Within PBEsol0, HfTiO4 [Pc] (+1% uniaxial strain along [100]) is found to have a calculated Eg (direct) of 5.204 eV.
hexagonal ordered W₀.₅Mo₀.₅SSe [P6̄m2] (+3% biaxial strain in the (0001) plane) was studied in LDA (remark: doubtful: the gap is so narrow that the bands may be crossed or inverted), where its calculated Eg (direct) equals 0.414 eV. Experiment gives W0.5Mo0.5SSe (alloy, P63/mmc) an optical gap of 1.74 eV (nanostructure, UV-Vis absorbance).
ZrPtS2Se2 [Pm] was studied in HSEsol, where its calculated Eg (direct) equals 1.310 eV.
KScTi2O6 [Amm2] was studied in revPBE, where its calculated Eg (direct) equals 2.998 eV.
phenacite-type Ge₃N₄ (+3% biaxial strain in the (0001) plane, other dimensions held) was studied in LDA, where its calculated Eg (direct) equals 1.030 eV.
Within revPBE, lonsdaleite (C) [P63/mmc] is found to have a calculated Eg (direct) of 4.953 eV. In experiments on C (diamond, Fd-3m), the smallest direct gap is 7.3 eV (298 K).
YSc2AlN4 [P2/m] was studied in GGA-PBE, where its calculated Eg (direct) equals 0.311 eV.
Within LDA, ZnO (+1.5% biaxial strain in the (0001) plane) is found to have a calculated Eg (direct) of 0.758 eV. When unstrained ZnO (P63mc) is measured, the band gap is 3.3 eV (298 K).
hexagonal ordered InSe₀.₅S₀.₅ [P6̄m2] (-1% biaxial strain in the (0001) plane) was studied in LDA, where its calculated Eg (direct) equals 0.514 eV.
Within GLLB-SC, tetragonal Ge₂Si [I4̄m2] is found to have a calculated Eg (direct) of 0.862 eV.
tetragonal SnBaO₂ [P4mm] (-0.75% biaxial strain in the (001) plane) was studied in HSE03, where its calculated Eg (direct) equals 2.140 eV.
A sheet of GeSb₂Te₄ was studied in revTPSS, where its calculated Eg (direct) equals 0.601 eV.
hexagonal B₂NP [P6̄m2] was studied in PBE+D3, where its calculated Eg (direct) equals 0.423 eV.
orthorhombic ordered AlSb₀.₇₅As₀.₂₅ [Amm2] was studied in HSE06, where its calculated Eg (direct) equals 1.024 eV.
A sheet of Bi₂S₃ was studied in r²SCAN, where its calculated Eg (direct) equals 1.776 eV.
Within HSE06@PBE, trigonal Al₃Ga₂YN₆ [P3m1] is found to have a calculated Eg (direct) of 3.354 eV.